{"compound": "SnPb2Si", "space_group": "R3m", "method": "HISS", "volume per atom [Å^3/atom]": 33.1}
{"compound": "TaIrSi", "space_group": "F-43m", "system": "(001) biaxial strain, ε = -1.5%", "method": "GGA-PBEsol", "volume per atom [Å^3/atom]": 16.9, "experiment": "unstrained TaIrSi (Pnma): volume 14.64 Å³/atom (diffraction)"}
{"compound": "CaSb2", "space_group": "P21/m", "method": "MS0", "volume per atom [Å^3/atom]": 28.2}
{"compound": "Au5Ni", "space_group": "P4/mmm", "method": "r²SCAN", "volume per atom [Å^3/atom]": 16.3}
{"compound": "TiIrRhPt", "space_group": "Pmmm", "system": "+3% uniaxial strain along [100]", "method": "PET-OMAD-S (machine-learned potential)", "volume per atom [Å^3/atom]": 14.3}
{"compound": "CuHg2BSe2S2", "space_group": "Pmn21", "method": "GGA-PBEsol", "volume per atom [Å^3/atom]": 20.4}
{"compound": "TiMoRuPt", "space_group": "Ama2", "method": "SevenNet-0 (machine-learned potential)", "volume per atom [Å^3/atom]": 15.4}
{"compound": "Al4GaN5", "space_group": "R-3m", "method": "CAM-B3LYP", "volume per atom [Å^3/atom]": 8.4}
{"compound": "Mg3ZnTi2O8", "space_group": "R-3m", "method": "rigid-ion Morse (force field)", "volume per atom [Å^3/atom]": 10.7}
{"compound": "BaSrNF", "space_group": "R3m", "method": "HSE", "volume per atom [Å^3/atom]": 20.9}
{"compound": "FrRb2Ag3As2", "space_group": "R-3m", "method": "PET-MAD-S 1.6 (machine-learned potential)", "volume per atom [Å^3/atom]": 31.8}
{"compound": "TiWRhGa", "space_group": "Imm2", "method": "HISS", "volume per atom [Å^3/atom]": 14.6}